Computed values

HSE06@PBE run on Mo2SSe3, 2D sheet (remark: doubtful) finished: CBM depth below vacuum = 3.27 eV
revPBE run on MnFe2Pt2Ni7 [Pmmm] finished: calculated energy gap = 0.00 eV
GGA-PBE run on potassium hydride (KH) [Fm-3m] (remark: without LO-TO splitting) finished: highest-frequency Γ mode without LO–TO splitting = 438 cm⁻¹
GGA-PBEsol run on Al7N2P3As2 [Imm2], +1% uniaxial strain along [001] (remark: doubtful: the gap is so narrow that the bands may be inverted) finished: hole eff. mass (directional harmonic avg.) = 0.452 m_0
MACE-MPA-0 (machine-learned potential) run on As2Sr2CaCu2O8 [I4/mmm] (remark: doubtful: it includes the strain energy of another functional's geometry) finished: enthalpy of formation = -1.64 eV/atom
rev-vdW-DF2 run on InBN2 [R32], at 12 GPa finished: atomic volume = 11.1 Å³ per atom
GGA-PBE run on Be3CdS2Te2 [R3m] finished: calculated energy gap = 1.38 eV
GGA-PBEsol run on WMoO6 [P4mm] finished: atomic volume = 13.9 Å³ per atom
GGA-PBE run on tantalum(V) oxide (Ta2O5) [I4/mmm], at 1.5 GPa finished: electron effective mass m* = 0.40 m_0
HSE03 run on MgMn2Se4 [Fd-3m] (remark: doubtful: the run may have ended in a false, metastable or unconverged electronic or spin state) finished: magnetic moment = 0.57 μ_B/atom
DFT-LDA run on Li2RhIn [F-43m], on the lattice of Li2AgIn finished: mean density of states in a window of roughly ±0.2 eV centred on E_F = 0.399 states/eV per atom, average band velocity magnitude at E_F = 6.851 10⁵ m/s
GGA-PBEsol run on Al4PAs3 [Pmm2] finished: G_VRH = 40.84 GPa, VRH-averaged elastic modulus E = 103.9 GPa, VRH Poisson's ratio = 0.272, empirical Vickers hardness estimate = 6.167 GPa, longitudinal sound velocity v_l (polycrystalline) = 6.207 km s⁻¹
GGA-PBEsol run on CuGe3Se3Te [P4/mmm] finished: enthalpy of formation = -0.12 eV/atom
GGA-PBEsol run on InAlAsP [Pmm2], -3% biaxial strain in the (001) plane finished: length of lattice vector a = 3.945 angstrom, length of lattice vector b = 3.969 angstrom, c-axis length = 5.951 angstrom, theoretical density = 4.414 g cm⁻³, ⟨d_NN⟩ = 2.427 angstrom, shortest As–neighbor distance in the first coordination shell = 2.437 angstrom
GGA-PBE run on Ag2CdTl [Pmm2], -3% uniaxial strain along [100], other dimensions held finished: ⟨d_NN⟩ = 2.994 angstrom, shortest Cd–neighbor distance in the first coordination shell = 2.968 angstrom, maximum first-shell bond length around cadmium = 3.280 angstrom
GGA-PBEsol run on SnGeO4 [Cmmm], +1% biaxial strain in the (001) plane (remark: doubtful) finished: ε_s = 14.0
r²SCAN+D3(BJ)-ATM run on fluorite-type strontium dichloride [Fm-3m], -1% biaxial strain in the (001) plane finished: hole eff. mass (directional harmonic avg.) = 1.039 m_0, E_strain = 1.530 meV per atom, mean in-plane normal stress in the tension-positive convention = -0.884 GPa
GGA-PBEsol run on AlB2-type HfB2 [P6/mmm] finished: length of lattice vector a = 3.126 angstrom, c-axis length = 3.449 angstrom, theoretical density = 11.38 g cm⁻³, ⟨d_NN⟩ = 2.035 angstrom, shortest B–neighbor distance in the first coordination shell = 1.805 angstrom, maximum first-shell bond length around boron = 1.805 angstrom; vs experiment: a = 3.142, c = 3.476 Å, density = 11.1 g/cm³ (C32, calculated from X-ray lattice constants)
GGA-PBE run on CrTiCN [Pmmm] finished: length of lattice vector a = 2.976 angstrom, length of lattice vector b = 3.033 angstrom, c-axis length = 4.176 angstrom, theoretical density = 5.546 g cm⁻³, ⟨d_NN⟩ = 2.088 angstrom, shortest C–neighbor distance in the first coordination shell = 2.088 angstrom
GGA-PBEsol run on Pb5Se2Te3 [C2/m], +1% biaxial strain in the (001) plane finished: length of lattice vector a = 14.23 angstrom, length of lattice vector b = 6.391 angstrom, c-axis length = 9.947 angstrom, theoretical density = 8.214 g cm⁻³, ⟨d_NN⟩ = 3.098 angstrom, shortest Te–neighbor distance in the first coordination shell = 3.167 angstrom
r2SCAN meta-GGA run on Cs3Na2Br5 [I4/mmm] finished: enthalpy of formation = -1.92 eV/atom
GGA-PBE run on Sb4S3Te3, 2D sheet, +1% biaxial strain in its plane finished: calculated energy gap = 0.86 eV
GGA-PBEsol run on zincblende SiGe [F-43m] finished: enthalpy of formation = 0.02 eV/atom
HSE06 hybrid DFT run on tungsten(IV) sulfide (WS2) [P63/mmc] finished: calculated energy gap = 1.42 eV; vs experiment: band gap = 1.32 eV (indirect, bulk)